When Ag in R-3m (-1.5% uniaxial strain along [1-100]) is calculated with DFT-LDA, the cell volume per atom is 16 A^3/atom. In experiments on unstrained Ag (Fm-3m), the volume is 17.05 Å³/atom (293 K, diffraction). We ran PET-OMat-S (machine-learned potential) on W3Fe in R-3m and found that its cell volume per atom is 15 A^3/atom. We ran DFT (PBEsol) on Pt2CuAu in Fm-3m and found that its cell volume per atom is 15 A^3/atom. When ScCo6AsP3 in P-6m2 is calculated with DFT (PBE), the cell volume per atom is 12 A^3/atom. When Nb4GeC3 in P-43m is calculated with PET-OMat-S (machine-learned potential), the cell volume per atom is 17 A^3/atom. We ran PBE+D3(BJ) on In5GaTe2Se4 in P3m1 ([11-20] axis strained uniaxially by +0.5%) and found that its cell volume per atom is 30 A^3/atom. When Pb6HgZnSe8 in P2/m (+1.2% biaxial strain in the (001) plane) is calculated with MACE-MPA-0 (machine-learned potential), the cell volume per atom is 31 A^3/atom. When PdAl2 in Fm-3m is calculated with TPSS, the cell volume per atom is 17 A^3/atom. When antiperovskite Fe3PdN ((001)-plane biaxial strain: +1.5%) is calculated with DFT (PBEsol), the cell volume per atom is 11 A^3/atom. We ran optB86b-vdW on Mn3Co3GaGe in P4mm and found that its cell volume per atom is 12 A^3/atom. When β-Sn in I4_1/amd ((001)-plane biaxial strain: -1%) is calculated with PET-MAD-S 1.6 (machine-learned potential), the cell volume per atom is 27 A^3/atom. As measured, unstrained Sn (I41/amd) has a volume of 27.06 Å³/atom (298 K, diffraction). We ran DFT (PBE) on Y3Pt2Ga9 in Immm ((100)-plane biaxial strain: +0.5%) and found that its cell volume per atom is 19 A^3/atom. We ran DFT (PBEsol) on Fe3CoPd2 in P3m1 (remark: doubtful: the run may have ended in a false, metastable or unconverged electronic or spin state) and found that its cell volume per atom is 12 A^3/atom. When TiMo2NbO8 in Cmmm (at 4 GPa) is calculated with DFT (PBE), the cell volume per atom is 11 A^3/atom. When LiLa4CuO8 in Cmmm is calculated with DFT-LDA, the cell volume per atom is 12 A^3/atom. In experiments on it, the volume is 12.96 Å³/atom (diffraction). We ran MACE-MPA-0 (machine-learned potential) on NaNO2 in Imm2 and found that its cell volume per atom is 14 A^3/atom. In the lab, it shows a volume of 13.92 Å³/atom (diffraction).